crystal	symmetry	case	theory	remark	result	expt.
Ta2AsP	P-6m2	neutral P vacancy, 36-atom cell	PBEsol	-	density of states within about 0.4 eV of the Fermi level 0.271 states/eV per atom	-
Ti₂ZrN₃	P3̄m1	neutral Zr on the Ti site (Zr(Ti)), 24-atom cell, chemical potentials of the pure elements	WC	doubtful: it includes the strain energy of another functional's geometry	defect formation energy 0.08 eV	-
SrAl4	I4/mmm	(100) surface, 6.6 Å film	r2SCAN	-	mean distance to the nearest neighbour 2.816 Å; distance between the film's outermost nuclei 4.747 Å; shortest distance between two atoms 2.623 Å	-
dolomite-type BaB₂TiO₆	R3̄	-	PBEsol	-	lattice constant a 5.041 Å; lattice constant c 16.33 Å	a = 5.021, c = 16.384 Å (diffraction)
VTi₅N₆	C2/m	-	r2SCAN	-	energy of formation -1.85 eV/atom	-
Cs2ClBr	P4/mmm	Se substituting for Cl, 1 in 8	PBEsol	-	net spin moment of the cell 0.998 μB; largest spin moment on one atom 0.473 μB	-
MnP-type nickel germanide	-	-	RPBE	-	energy of formation -0.22 eV/atom	-
Sc3Al2N5	Immm	-	PBEsol	-	lattice constant a 3.034 Å; lattice constant b 4.389 Å; lattice constant c 15.16 Å; density 4.258 g/cm³; mean distance to the nearest neighbour 2.106 Å; shortest distance between two atoms 2.033 Å	-
Ge₃Si₃N₈	Cc	-	PET-OMat-S+D3(BJ) (machine-learned potential)	-	energy of formation -0.73 eV/atom	-
InGa5N6	Pm	C substituting for N (site 6 of 6), 16.7% C	PBE	-	lattice constant a 5.763 Å; lattice constant b 3.247 Å; lattice constant c 8.117 Å; mean distance from the doped site to its 4 nearest neighbours 2.035 Å; change in volume per atom 1.695 %	-
GeSb2SeTe3	-	Sn substituting for Sb (site 2 of 2) in a sheet, under +1% of biaxial strain in its plane, 1 in 8	PBEsol	-	substitution energy -0.16 eV	-
CuNiCo₂	Pmm2	-	PBE	doubtful: it includes the strain energy of another functional's geometry	energy of formation 0.11 eV/atom	-
Hf4CoIr3Sb4	P-43m	Bi substituting for Sb, 1 in 8	r2SCAN	-	lattice constant a 6.247 Å; mean distance from the doped site to its 10 nearest neighbours 2.981 Å; change in volume per atom 0.712 %	-
Cu3Au-type Au₃Pd	-	-	r²SCAN+rVV10	-	bulk modulus 173 GPa	-
WNbCN	Pmm2	Bi replacing W (Bi(W)), Bi doping level: 25%	PBE	-	density of states within about 0.4 eV of the Fermi level 0.265 states/eV per atom	-
GaScN₂(112̄0) surface	P3m1	8.5 Å thick	PET-OMAD-S (machine-learned potential)	-	surface energy 1.41 J/m2	-
VO₂ (vanadium dioxide)	-	(100) film, around 9 angstroms thick, outermost oxygen swapped out for selenium	PBE	-	density of states within about 0.2 eV of the Fermi level 0.464 states/eV per atom; spin polarisation near the Fermi level 71.71 %; largest spin moment on one atom 1.460 μB	-
Bi2Sb4Se6Te3	-	sheet	PBE	-	lattice constant a 4.187 Å; lattice constant b 11.09 Å; height between the outermost atoms 7.279 Å	-
ZnMg₂O₃	C2/c	In replacing Zn (In(Zn)), on 1 of 6 sublattice sites	PBE	-	lattice constant a 5.320 Å; lattice constant b 9.161 Å; lattice constant c 5.314 Å; mean distance from the doped site to its 6 nearest neighbours 2.231 Å; change in volume per atom 3.621 %	-
α-lithium antimonide	-	-	PBEsol	-	hole mass (harmonic mean over directions) 0.436 m_e; highest zone-centre vibration of the computed cell 428.0 cm⁻¹	-
GaLi₂PTe	P4/mmm	Sn replacing P (Sn(P)), on 1 of 5 sublattice sites	PW91	doubtful: it includes the strain energy of another functional's geometry	substitution energy 1.20 eV	-
Sn₃SiC₄	P4̄3m	neutral C vacancy defect (Vac(C)), 32-atom cell, chemical potentials of the pure elements	LDA	-	defect formation energy 1.56 eV	-
VZnF₅	C2/c	-	r2SCAN	-	volume 12.5 Å³/atom	-
RuO₂ (ruthenium dioxide)	P4₂/mnm	(001) slab, 10.8 Å thick	PBE	-	calculated band gap 0.00 eV	bulk RuO2 (P42/mnm): band gap 0 eV (a metal, no gap)